Simulation summary

crystal  symmetry  system  experiment  method  result
CdSnGeZnSe4  Pm  -  -  r2SCAN meta-GGA  hole mass (harmonic mean over directions) 0.585 m_e
BeZnSeTe  #25  +1.5% uniaxial strain along [001]  -  DD-r2SCANH  calculated smallest direct gap 2.603 eV
AuNiSb  #216  -  -  HSE06 hybrid DFT  density of states within about 0.2 eV of the Fermi level 0.395 states/eV per atom; mean Fermi velocity 10.34 10⁵ m/s; shear modulus (Hill average) 18.72 GPa; Young's modulus (Hill average) 53.45 GPa; elastic constant C11 149.6 GPa; elastic constant C12 109.3 GPa
In2Al2N3Sb  #6  -  -  HSE06 hybrid DFT  calculated band gap 0.0 eV
BaSrGa4  #191  -  -  HSE12  density of states within about 0.2 eV of the Fermi level 0.404 states/eV per atom
SrYInSnO6  #146  -  -  SOGGA  mean electron effective mass 0.32 electron masses
CsLiCdS2  #156  -  -  PET-MAD-S 1.6 (machine-learned potential)  shear modulus (Hill average) 19.63 GPa; Young's modulus (Hill average) 49.54 GPa; elastic constant C11 58.57 GPa; elastic constant C12 22.57 GPa; elastic constant C13 19.84 GPa; elastic constant C33 70.83 GPa
W2VB4  #71  -  -  HSEsol  density of states within about 0.2 eV of the Fermi level 0.287 states/eV per atom
wurtzite InSb  -  +0.75% uniaxial strain along [0001]  unstrained InSb (F-43m): band gap 0.16 eV  PBE0  calculated smallest direct gap 0.913 eV; energy relative to the unstrained cell 0.028 meV/atom; uniaxial stress, positive in tension 0.629 GPa
Ag4Si  #121  -  -  r2SCAN meta-GGA  density of states within about 0.2 eV of the Fermi level 0.111 states/eV per atom; Drude plasma energy (mean over directions) 3.181 eV; Drude plasma energy (in the basal plane) 3.002 eV; Drude plasma energy (along c) 3.513 eV; resistivity times mean free path, ρλ (mean over directions) 42.71 10⁻¹⁶ Ω m²; resistivity times mean free path, ρλ (in the basal plane) 46.35 10⁻¹⁶ Ω m²
Ba2SrF6  Immm  -  -  PBE0  calculated band gap 9.5 eV
ZnSeO4  #88  -  -  HSE06 hybrid DFT  calculated band gap 4.3 eV
Ta2Co  #140  -  band gap 0 eV (C16, a metal, no gap)  r2SCAN meta-GGA  calculated band gap 0.0 eV
B4Al3Sb4As3  #160  -  -  MS-B86bl  density of states within about 0.4 eV of the Fermi level 0.101 states/eV per atom
S  #154  +1.5% uniaxial strain along [0001]  unstrained S (orthorhombic, Fddd): band gap 2.6 eV  DSH  calculated band gap 3.9 eV
α-quartz GeO2  -  -3% biaxial strain in the (0001) plane  unstrained GeO2 (P42/mnm): static permittivity 14.5 (single crystal, in the basal plane, infrared reflectance)  r2SCAN meta-GGA  static dielectric constant 6